1. HISe2Y2 (Pmm2): PBE+D3(BJ) (remark: doubtful: the gap is so narrow that the bands may be inverted) electron effective mass 0.35 m_e
2. wurtzite BN, +1% biaxial strain parallel to (0001): DFT-PBE volume 6 Å³/atom [observed: unstrained BN (F-43m): volume 5.91 Å³/atom (diffraction)]
3. Mg2Mn2N (P4/mmm), [100] axis strained uniaxially by +1%: PET-OMat-S (machine-learned potential) (remark: not the ground state) volume 14 Å³/atom
4. Cr2F5 (C2/c): PET-OMat-S (machine-learned potential) volume 14 Å³/atom [observed: volume 12.85 Å³/atom (diffraction)]
5. AgHgO (P4/mmm): DFT-PBE formation energy 0.1 eV/atom
6. CGe2Si (P3m1), +3% biaxial strain parallel to (0001), zero out-of-plane strain: DFT (LDA) energy relative to the unstrained cell 18.77 meV/atom, mean in-plane stress, positive in tension 6.365 GPa
7. tetragonal O2Zr, -3.6% biaxial strain parallel to (001): rigid-ion Morse (force field) (remark: doubtful; without LO-TO splitting) highest zone-center phonon 825 cm-1 [observed: unstrained O2Zr (tetragonal, P42/nmc): highest zone-centre phonon 648 cm⁻¹ (powder, Raman spectroscopy)]
8. MoN2V (P3m1), P3m1 site ordering, fraction of unlike pairs = 19%: DFT-PBEsol density 7.952 g/cm³, mean distance to the nearest neighbour 2.085 Å, lattice constant a 2.782 Å, lattice constant c 21.80 Å
9. rutile (O2Ti), -3% biaxial strain parallel to (001): DFT-PBEsol (remark: without LO-TO splitting) highest zone-center phonon 852 cm-1 [observed: unstrained O2Ti (rutile, P42/mnm): highest zone-centre phonon 826 cm⁻¹ (Raman)]
10. HfN2Nb (P-6m2), +2% strain along the [11-20] axis, no transverse cell relaxation: SevenNet-0 (machine-learned potential) lowest optical phonon at the zone centre (negative if imaginary) 106.8 cm⁻¹
11. W2Mo2S7Se (Pm), -1.6% biaxial strain in the (001) plane: GFN1-xTB (tight binding) (remark: doubtful: it relaxed to a cell whose proportions differ from the given one's by over 8%) electron effective mass 0.89 m_e
12. Hf5Nb (Pmm2): PET-OMAD-S (machine-learned potential) volume 21 Å³/atom
13. AuInSe (Cmme): DFT-PBE volume 35 Å³/atom
14. Mn3Ni2AgP3 (Amm2): DFT-r2SCAN (remark: doubtful: it includes the strain energy of another functional's geometry) formation energy -0.3 eV/atom
15. HfO3Se5Ti3 (Pmm2), at 6 gigapascals: DFT-PBEsol lattice constant a 3.221 Å, lattice constant b 8.652 Å, lattice constant c 7.557 Å, density 6.031 g/cm³, mean distance to the nearest neighbour 2.120 Å, shortest distance from Hf to its first shell of neighbours 1.993 Å
16. Co2MnRuSi2 (P-3m1): PET-OMat-S (machine-learned potential) lowest optical phonon at the zone centre (negative if imaginary) 174.2 cm⁻¹
17. AgAuK4P2 (C2/m), C2/m site ordering, fraction of unlike pairs = 33%: PET-MAD-S 1.6 (machine-learned potential) formation energy -0.5 eV/atom
18. Cd2SeTe (P3m1): DFT-PBE volume 33 Å³/atom
19. BiGe2ScSe5 (P3m1), +1% biaxial strain parallel to (0001): rev-vdW-DF2 (remark: doubtful: the average over energy may be far from the value at the Fermi level itself, and can even change the other way) density of states within about 0.2 eV of the Fermi level 0.205 states/eV per atom
20. Ge3Si (P-4m2): GFN1-xTB (tight binding) elastic constant C44 43.83 GPa, Poisson's ratio (Hill average) 0.286, Vickers hardness (empirical estimate) 5.473 GPa, longitudinal speed of sound in a polycrystal 5.298 km/s, transverse speed of sound in a polycrystal 2.902 km/s, elastic Debye temperature 335.3 K
21. Si2GeSn (P-4m2), +1.2% biaxial strain in the (001) plane: PET-OMat-S (machine-learned potential) lowest optical phonon at the zone centre (negative if imaginary) 80.21 cm⁻¹
22. CdCl2-type NiO2, initial space group C2/m: vdW-DF2 energy relative to the I4/m structure -47.15 meV/atom
23. Ta2W2Mo (Fmm2): DFT-PBE density of states within about 0.2 eV of the Fermi level 0.551 states/eV per atom
24. NaCl-type SSn, +1% biaxial strain parallel to (001): DFT-PBEsol energy relative to the unstrained cell 1.996 meV/atom, mean in-plane stress, positive in tension 1.577 GPa
25. Mo4Se7Te (Cm), [001] axis strained uniaxially by -1%: r2SCAN+D3(BJ) longest distance from Te to its first shell of neighbours 2.700 Å, mean transverse strain 0.217 %
26. Mg4Pd (Ccce): DFT-PBEsol volume 22 Å³/atom
27. In2LiRh (Fm-3m): DFT (LDA) bulk modulus 113 GPa
28. B2In3PSb4 (R3m): MACE-MPA-0 (machine-learned potential) shear modulus (Hill average) 11.18 GPa, Young's modulus (Hill average) 31.06 GPa, elastic constant C11 57.87 GPa, elastic constant C12 28.79 GPa, elastic constant C13 46.71 GPa, elastic constant C33 94.93 GPa
29. Pd3PtSi4 (Pm), +3.6% biaxial strain parallel to (010): DFT-r2SCAN volume 15 Å³/atom
30. Al8In2P5Sb5 (Cm), [010] axis strained uniaxially by +3%: DFT-r2SCAN volume 26 Å³/atom
31. Pb2SeSnTe2 (Cm): DFT-r2SCAN formation energy -0.5 eV/atom
32. GeN4SiSn (Pm), [100] axis strained uniaxially by -0.5%: DFT-PBEsol volume 13 Å³/atom